DFT results

MgPd₁₂Au₃ (space group P4/mmm, No. 123) was studied in r2SCAN meta-GGA, where its average volume per atom equals 15.4 Å^3/atom. Within r²SCAN+rVV10, C6H10GdN3O11P2 (space group C2/c) is found to have an average volume per atom of 10.4 Å^3/atom. BaGeSiS₄ (space group P2₁/m, No. 11) was studied in r²SCAN+rVV10, where its average volume per atom equals 25.4 Å^3/atom. Within r2SCAN meta-GGA, Sc₃ZrGe₂C₂ (space group P3m1, No. 156) is found to have an average volume per atom of 16.6 Å^3/atom. Within r2SCAN meta-GGA, Hf₃ZrPd₂ (space group P4mm, No. 99) is found to have an average volume per atom of 19.5 Å^3/atom. Within r²SCAN+U, NpF₄ (space group C2/c, No. 15) is found to have an average volume per atom of 15.3 Å^3/atom. Within r²SCAN+U+rVV10, Mn₂PdO₆ (space group P3̄1m, No. 162) is found to have an average volume per atom of 10.7 Å^3/atom. Within r²SCAN+rVV10, C12H16Cl2N4O5 (space group P-1) is found to have an average volume per atom of 9.5 Å^3/atom. Measurements on it find a volume of 9.92 Å³/atom (180 K, diffraction). K2SiH5F (space group I4mm) was studied in r2SCAN meta-GGA, where its average volume per atom equals 13.4 Å^3/atom. Within r²SCAN+rVV10, K₃Bi₂ScTe₆ (space group C2/m, No. 12) is found to have an average volume per atom of 35.0 Å^3/atom. Within r2SCAN meta-GGA, Pt3AgGa2 (space group P4/mmm) is found to have an average volume per atom of 15.2 Å^3/atom. Sr₂Rh₄InGa₃ (space group P4̄m2, No. 115) was studied in r2SCAN meta-GGA, where its average volume per atom equals 19.8 Å^3/atom. Within r2SCAN meta-GGA, Sc₆Cu₅Ga (space group Cmmm, No. 65) is found to have an average volume per atom of 17.3 Å^3/atom. Within r2SCAN meta-GGA, LiBaF₄ (space group P1̄, No. 2) is found to have an average volume per atom of 14.5 Å^3/atom. Ba2BiTe (space group Cmcm) was studied in r²SCAN+rVV10, where its average volume per atom equals 42.7 Å^3/atom. Within r²SCAN+rVV10, Na₂TlBiI₆ (space group R3, No. 146) is found to have an average volume per atom of 40.7 Å^3/atom. CuTiVS₄ (space group Pmma, No. 51) was studied in r2SCAN meta-GGA, where its average volume per atom equals 17.5 Å^3/atom. Within r2SCAN meta-GGA, ZrCoGa₅ (space group P4/mmm, No. 123) is found to have an average volume per atom of 15.8 Å^3/atom. CuSe₂O₅ (space group P2₁/c, No. 14) was studied in r²SCAN+U, where its average volume per atom equals 14.0 Å^3/atom. Experimentally, CuSe2O5 (C2/c) has a volume of 13.97 Å³/atom (292 K, diffraction). Li6OsN4 (space group P42/nmc) was studied in r2SCAN meta-GGA, where its average volume per atom equals 9.8 Å^3/atom. Ti₃Pd₄ (space group I4/mmm, No. 139) was studied in r2SCAN meta-GGA, where its average volume per atom equals 15.5 Å^3/atom. Fe₂TiSn (space group P4/mmm, No. 123) was studied in r2SCAN meta-GGA, where its average volume per atom equals 15.4 Å^3/atom. When Fe2TiSn (Fm-3m) is measured, the volume is 13.96 Å³/atom (diffraction). Y3Cu8Zn3 (space group Immm) was studied in r2SCAN meta-GGA, where its average volume per atom equals 16.0 Å^3/atom. Within r²SCAN+U, Ba₂NiF₆ (space group Cmce, No. 64) is found to have an average volume per atom of 17.6 Å^3/atom. Within r²SCAN+rVV10, C₁₂H₈AgN₃O₅ (space group P1̄, No. 2) is found to have an average volume per atom of 9.6 Å^3/atom. Within r²SCAN+rVV10, C18H20N4 (space group P-1) is found to have an average volume per atom of 8.8 Å^3/atom. When it is measured, the volume is 9.42 Å³/atom (223 K, diffraction). PdCuZnIn (space group F4̄3m, No. 216) was studied in r2SCAN meta-GGA, where its average volume per atom equals 15.2 Å^3/atom. NbZnAl (space group Imma, No. 74) was studied in r2SCAN meta-GGA, where its average volume per atom equals 15.2 Å^3/atom. PdPtB (space group Fdd2) was studied in r2SCAN meta-GGA, where its average volume per atom equals 12.7 Å^3/atom. CsBaMnO4 (space group Pnma) was studied in r²SCAN+U, where its average volume per atom equals 18.1 Å^3/atom. Within r²SCAN+rVV10, Cs₂NpSe₂Br₂ (space group I4/mmm, No. 139) is found to have an average volume per atom of 38.9 Å^3/atom. Rb₃ScSi₂O₇ (space group P6₃/mmc, No. 194) was studied in r2SCAN meta-GGA, where its average volume per atom equals 14.9 Å^3/atom.